Simulation summary

## copper indium aluminum sulfide (CuIn4AlS8) (space group P-42m)
DFT-PBEsol results
remark: doubtful
average ε∞: 7.329
direction-averaged n(0): 2.707

## ordered Mg0.5Cd0.5S0.5Se0.5 (space group R3m), -2.25% equibiaxial strain in (0001), other strain components zero
DFT-r2SCAN results
average nearest-neighbour interatomic distance: 2.489 Å
distance from sulfur to the closest atom in its first coordination shell: 2.453 Å
maximum distance from S to its first-shell neighbors: 2.516 Å

## CrAu5 intermetallic (space group Cmmm), lattice parameters set to WAu5 values
MACE-MPA-0 (machine-learned potential) results
remark: without LO-TO splitting
ω_max(Γ): 169 1/cm

## zinc-blende MgSe (space group F-43m), +2.4% biaxial strain in the (111) plane, other dimensions held
PBEsol+D3(BJ) results
strain energy: 10.07 meV per atom
mean in-plane stress (negative in compression): 2.575 GPa

## TaWRu4Ir2 intermetallic (space group C2/m)
DFT-PBEsol results
volume per atom: 14.2 Å³ per atom

## Mn2LaGeSi (space group I4mm)
DFT-HSE06 results
remark: doubtful
volume per atom: 20.1 Å³ per atom

## Au3SF2 (space group Immm), +0.8% uniaxial strain along [100]
r²SCAN+D3(BJ) results
maximum distance from S to its first-shell neighbors: 2.444 Å
mean ε_trans: -0.324 %

## lead niobium oxide (PbNb2O6) (space group C2/m), +3% (001) biaxial strain
r²SCAN+rVV10 results
strain energy: 15.50 meV per atom
mean in-plane stress (negative in compression): 5.558 GPa

## barium titanium fluoride (BaTiF6) (space group R-3m), uniaxial strain ∥ [11-20]: +2.4%, transverse dimensions constant
DFT-r2SCAN results
total (electronic + ionic) dielectric constant: 11.5

## CrTiSi3C5 (space group P3m1)
BLYP+SOC results
net magnetic moment μ: 0.20 Bohr magnetons per atom

## W2CuAl intermetallic (space group Pmmm)
r²SCAN+SOC results
D(E) averaged from about 0.2 eV below to about 0.2 eV above EF: 0.452 states/eV per atom

## zirconium vanadium carbide (Zr2VC3) (space group P4/mmm)
PET-OMat-S (machine-learned potential) results
volume per atom: 11.8 Å³ per atom

## ZrZnGa2 intermetallic (space group P4/mmm)
DFT-HSE06 results
remark: without LO-TO splitting
ω_max(Γ): 241 1/cm

## Zn2SiO4 (space group I-42m)
AM05+U results
elastic constant C13: 98.69 GPa
elastic constant C33: 140.9 GPa
elastic constant C44: 67.43 GPa
isotropic Poisson ratio (VRH): 0.328
polycrystalline longitudinal elastic wave velocity vl: 6.045 km/s
polycrystalline shear wave velocity: 3.058 km/s

## GaCdAsTe (space group R3m)
DFT-r2SCAN results
D(E) averaged from about 0.2 eV below to about 0.2 eV above EF: 0.035 states/eV per atom

## gallium bismuth selenide (GaBiSe4) (space group Cmmm)
WC results
D(E) averaged from about 0.2 eV below to about 0.2 eV above EF: 0.877 states/eV per atom

## KNaCa2Br6 (space group R3)
DFT-r2SCAN results
lowest Γ-point phonon frequency excluding acoustic modes (imaginary reported as negative): 45.43 1/cm

## PbSi4C5 (space group R3m)
PET-OMat-S+D3(BJ) (machine-learned potential) results
volume per atom: 11.6 Å³ per atom

## lithium platinum oxide (Li2PtO3) (space group C2/m)
BLYP results
theoretical band-gap energy: 2.03 eV
expt.: band gap = 2.3 eV (UV-visible reflectance)

## Zn3Mg3S2Te4 (space group P1)
DFT-r2SCAN results
maximum zone-centre phonon frequency ω_max of the modelled cell: 351.6 1/cm
enthalpy of mixing ΔH_mix from the Imm2 end members Zn3STe2 and Mg3STe2: 34.94 meV per atom

## cobalt tin germanide (Co3Sn2Ge2) (space group Immm)
DFT-r2SCAN results
volume per atom: 15.4 Å³ per atom

## AgCNS (space group R3m)
DFT-PBEsol results
theoretical band-gap energy: 2.12 eV
expt.: AgCNS (C2/c): band gap = 3.4 eV (powder, nanostructure, diffuse reflectance)

## Ti3WNi2 intermetallic (space group P4/mmm), lattice parameters set to Ti3WIr2 values
PBEsol+SOC results
D(E) averaged from about 0.2 eV below to about 0.2 eV above EF: 1.228 states/eV per atom

## MnAu2 intermetallic (space group I4/mmm)
vdW-DF-cx results
D(E) averaged from about 0.2 eV below to about 0.2 eV above EF: 0.306 states/eV per atom
mean magnitude of the group velocity on the Fermi surface: 8.247 10⁵ m/s
spin polarization P close to the Fermi level: -2.85 %
maximum local spin moment: 3.838 μB
expt.: ordered moment = 3.04 μB (tetragonal, for Mn, 290 K)

## AgCdAlTe3 (space group Cm)
DFT-HSE06 results
theoretical smallest direct gap: 1.306 eV

## Cd3SnSSe3 (space group R3m), at p = 0.5 GPa
rev-vdW-DF2 results
theoretical band-gap energy: 0.00 eV

## Mn2Ge (space group P63/mmc), +1% biaxial strain in the (0001) plane, other dimensions held
rev-vdW-DF2 results
D(E) averaged from about 0.2 eV below to about 0.2 eV above EF: 0.956 states/eV per atom
spin polarization P close to the Fermi level: -17.44 %
maximum local spin moment: 2.329 μB
strain energy: 2.925 meV per atom
mean in-plane stress (negative in compression): 4.056 GPa

## copper gold tin antimonide (CuAuSn2Sb2) (space group P-4m2)
DFT-HSE06 results
volume per atom: 24.7 Å³ per atom

## α-Sn (space group Fd-3m), under +6.75% shear between [110] and [001]
WC results
D(E) averaged from about 0.2 eV below to about 0.2 eV above EF: 0.096 states/eV per atom

## cadmium lead telluride (CdPb4Te5) (space group I4/mmm)
PET-OMat-S (machine-learned potential) results
elastic constant C44: 9.72 GPa
isotropic Poisson ratio (VRH): 0.304
polycrystalline longitudinal elastic wave velocity vl: 2.850 km/s
polycrystalline shear wave velocity: 1.513 km/s
Debye temperature (elastic): 155.1 K

## Ba2Ag intermetallic (space group R-3m)
DFT-r2SCAN results
remark: doubtful: two programs disagree under PBEsol
lattice parameter c: 23.00 Å

## La2AsTe (space group P4/mmm)
DFT-PBEsol results
Debye temperature (elastic): 249.4 K